DFT results

At the HSE06+D3 level, In4Sb2Se9 (P21/m) shows a net magnetic moment of 0.00 μB per atom.

At the r2SCAN+rVV10 level, a neutral vacancy on the Zn sublattice in zinc indium telluride (#82) (at the Zn-rich extreme) shows a formation energy of 2.56 eV.

According to DFT-LDA, Ga2Ti (#141) has a volume of 14.6 Å³ per atom.

According to DD-r2SCANH, sodium erbium tetrafluoride (#141) (remark: 4f levels left out) has a calculated band gap of 12.68 eV.

At the r2SCAN meta-GGA level, BiGa2Sb (#122) shows a net magnetic moment of 0.00 μB per atom.

At the band alignment in G0W0 (on r2SCAN's bands) level, the (100) surface plane of calcium metaniobate (#200) (remark: about 0.8 eV more on a face of like energy; a learned potential puts a cut that couldn't be used 0.11 J/m² lower; the crystal distorts in a learned potential) shows an ionisation energy by G0W0 of 7.74 eV and an electron affinity by G0W0 at the most stable face of 4.34 eV.

In the lab, Cs3AlF6 (Fm-3m) shows a volume of 20.26 Å³/atom (diffraction). At the r2SCAN+rVV10 level, cubic caesium hexafluoroaluminate shows a volume of 19.4 Å³ per atom.

According to r2SCAN meta-GGA, Au2Se2Sr (#141) has a formation energy of -0.97 eV per atom.

At the r2SCAN meta-GGA level, the (111) surface plane of Cu2GeHgS2Te2 (#42) shows a surface energy of 0.29 J/m².

According to HSE06 hybrid DFT, LaLu8Y7O16(O2)8 (Cm) has a calculated band gap with spin-orbit coupling of 5.73 eV.

According to r2SCAN meta-GGA, YZn17Zr (#160) has a volume of 15.1 Å³ per atom.

According to r2SCAN meta-GGA, FeSiV2 (#40) has a bulk modulus of 177 GPa.